First-principles data

Experiment gives CaS (Fm-3m) a = 5.69 Å (cubic) and a density of 2.61 g/cm³ (cubic, theoretical density). Calculations on rock-salt CaS (Fm-3m) with r²SCAN yield a cell length a of 5.705 Å, a density of 2.581 g/cc and a mean nearest-neighbor separation of 2.852 Å.

With LDA, we obtain for Al1 Ga1 La2 O6 (#12) a me* of 0.68 m₀.

With PBEsol, we obtain for Li2AuGe (F-43m) (+0.8% uniaxial strain along [001]) a density of 8.104 g/cc, a mean nearest-neighbor separation of 2.662 Å, a shortest bond length from Au to its first coordination sphere of 2.662 Å, a largest Au–ligand distance in the first coordination shell of 2.662 Å and a mean ε_trans of -0.333 %.

With MACE-MPA-0 (machine-learned potential), we obtain for PbHg5SeTe5 (P3m1) an enthalpy of formation of -0.2 eV per atom.

Calculations on spinel zinc indate with PET-MAD-S 1.6 (machine-learned potential) yield a bulk modulus K of 154 GPa.

When unstrained Sn (I41/amd) is measured, the volume is 27.05 Å³/atom (diffraction). With PBEsol, we obtain for elemental tin (#225) (uniaxial strain ε = -2.4% along [111]) (remark: doubtful: the k-mesh, or the interpolation on it, may be too coarse) an average volume per atom of 27 A^3/atom.

Calculations on Al1 Cu1 (#187) (uniaxial strain ε = -1% along [1-100]) with PBE yield a mean ε_trans of 0.320 %.

With PET-OMat-S+D3(BJ) (machine-learned potential), we obtain for Ga1 In1 Se1 Te1 (#187) a GH of 14.56 GPa, a polycrystalline Young's modulus (Hill) of 37.25 GPa, a second-order elastic constant C11 of 66.37 GPa, a second-order elastic constant C12 of 22.05 GPa, a second-order elastic constant C13 of 10.74 GPa and a second-order elastic constant C33 of 42.87 GPa.

With PBE, we obtain for Ge1 Sn2 Te3 (#164) (uniaxial strain ε = +0.8% along [1-100]) a cell length a of 4.448 Å, a c-axis lattice parameter of 10.83 Å, a density of 6.226 g/cc, a mean nearest-neighbor separation of 3.110 Å, a shortest bond length from Te to its first coordination sphere of 3.039 Å and a largest Te–ligand distance in the first coordination shell of 3.188 Å.

When PdGe (Pnma) is measured, the volume is 15.75 Å³/atom (diffraction). With r²SCAN, we obtain for MnP-type palladium monogermanide (#62) an average volume per atom of 16 A^3/atom.

With PBEsol, we obtain for Co1 Ta1 (#221) (remark: not the ground state) an average volume per atom of 14 A^3/atom.

As measured, Bi1 K1 O2 (C2/c) at ambient pressure has a volume of 18.92 Å³/atom (diffraction). With r2SCAN+D3(BJ), we obtain for Bi1 K1 O2 (#166) (pressure: 7.5 GPa) an average volume per atom of 16 A^3/atom.

Calculations on Cd1 Fe2 O8 Sb2 Sr2 (#139) with r2SCAN+rVV10 yield a maximum site-projected spin moment of 2.966 μB.

With HSEsol, we obtain for K2 S6 Sb2 Zr1 (#147) a computed direct band gap of 2.214 eV.

Calculations on Al3InN4 (Pm-3m) (at 3 GPa) with r²SCAN yield a me* of 0.36 m₀.

In experiments on unstrained GaP (F-43m), the hole mass is 0.67 m_e (300 K). With LDA, we obtain for hexagonal gallium monophosphide (uniaxial strain ε = +0.8% along [11-20]) a hole eff. mass (directional harmonic avg.) of 0.243 m₀, a strain-induced change in total energy of 0.581 meV per atom and a σ (uniaxial, tension positive) of 1.176 GPa.

Calculations on Ba1 Te3 Ti1 (#6) with PBE (remark: doubtful) yield a density of states N(E) averaged over approximately EF ± 0.2 eV of 0.282 states/eV per atom.

With rev-vdW-DF2, we obtain for GaAlB2N4 (P3m1) a cell length a of 2.751 Å, a c-axis lattice parameter of 12.88 Å, a density of 3.430 g/cc, a mean nearest-neighbor separation of 1.691 Å, a shortest bond length from N to its first coordination sphere of 1.589 Å and a largest N–ligand distance in the first coordination shell of 1.829 Å.

With r²SCAN, we obtain for F12 Na1 Rb2 V3 (#166) a maximum site-projected spin moment of 1.890 μB.

In experiments on Co2CrGa (Fm-3m), the volume is 12.23 Å³/atom (diffraction). Calculations on Co2CrGa Heusler alloy with MACE-MPA-0 (machine-learned potential) yield an average volume per atom of 12 A^3/atom.

Experimentally, Ag3Sn (Pmmn) has a = 2.99, c = 4.81 Å (on the paper's own axes). Experimentally, unstrained Ag3Sn (Cu3Ti type (oP8), Pmmn) has a density of 9.93 g/cm³. With PBEsol, we obtain for orthorhombic Ag3Sn (-0.8% (001) biaxial strain) a cell length a of 4.749 Å, a unit-cell parameter b of 5.883 Å, a c-axis lattice parameter of 5.164 Å, a density of 10.18 g/cc, a mean nearest-neighbor separation of 2.915 Å and a shortest bond length from Ag to its first coordination sphere of 2.908 Å.

With LDA, we obtain for cubic lutetium dihydride a bulk modulus K of 105 GPa.

Calculations on S1 Se3 Zn4 (#221) with PBEsol yield an average volume per atom of 18 A^3/atom.

Calculations on Al4 Co1 Ga4 Gd2 (#123) with MACE-MPA-0 (machine-learned potential) yield an average volume per atom of 18 A^3/atom.

With optB86b-vdW, we obtain for rutile (titanium(IV) oxide) (biaxially strained by +3% in the (100) plane, cell otherwise fixed) a strain-induced change in total energy of 28.90 meV per atom and an average in-plane stress (tensile positive) of 14.32 GPa.

Calculations on Hf1 O6 Sn1 Sr2 (#225) with PBEsol yield an average volume per atom of 14 A^3/atom.

With PBEsol, we obtain for Cu1 H4 Na3 O4 (#8) a ⟨dNN⟩ (Cu site, 8-fold coordination) of 2.350 Å.

Experiment gives Sc (P63/mmc) at ambient pressure a volume of 24.81 Å³/atom (diffraction). Calculations on hcp Sc (P63/mmc) (at 6 GPa) with PBE yield an average volume per atom of 22 A^3/atom.

With PBE, we obtain for Cd1 Mn2 Te3 (#156) a magnetic moment per atom of 0.0 μB/atom.

Calculations on Fe1 Mn1 Ni3 Pd3 (#115) (-0.5% (001) biaxial strain) with PBEsol yield a perpendicular strain ε⊥ along the (001) normal of 0.568 %.

With PBEsol, we obtain for stannite-type Cu2CoSiS4 (remark: not the ground state; doubtful: it includes the strain energy of another functional's geometry) an enthalpy of formation of -0.4 eV per atom.

With PBEsol, we obtain for Mo1 N3 Zr2 (#164) (+2% (0001) biaxial strain) a density of states N(E) averaged over approximately EF ± 0.2 eV of 0.562 states/eV per atom, a strain-induced change in total energy of 8.786 meV per atom and an average in-plane stress (tensile positive) of 6.519 GPa.